formula  symmetry  case  functional  calculated band gap E_g [eV]  expt.
BaZn₂InSn(100) surface  P4/nmm, No. 129  film thickness 9.3 Å  v2-sregTM  0.00  -
ZrSe₂  R-3m, No. 166  -  N12-SX  0.98  ZrSe2 (1T, P-3m1): band gap 1.1 eV
AgAlS₂  Pna2₁, No. 33  -  HSE06  3.31  AgAlS2 (I-42d): band gap 3.19 eV (the energy of the direct band-edge exciton, at 300 K, by thermoreflectance spectroscopy, on a single crystal)
La₂ZnPtO₆(010) surface  P2₁/c, No. 14  film thickness 8.6 Å  HISS  2.49  -